GGA-PBEsol predicts that copper(II) tantalate (space group No. 136) (uniaxial [110] strain of -4.5%) (remark: doubtful: the cell isn't fully relaxed) has a volume of 11 Å³/atom.
r²SCAN+D3(BJ) predicts that C₈H₁₆N₂O₈S₂ (space group No. 2) (P = 2 GPa) has a volume of 8 Å³/atom. In the lab, C8H16N2O8S2 (P-1) at ambient pressure shows a volume of 9.32 Å³/atom (295 K, diffraction).
CHGNet 0.3.0 (machine-learned potential) gives delta-AuSn (space group No. 194) (biaxial ε∥ = +2%, (0001) plane) a volume of 24 Å³/atom. Measurements on unstrained AuSn (P63/mmc) find a volume of 22.35 Å³/atom (diffraction).
HSE gives YNiPb (space group No. 194) a volume of 21 Å³/atom.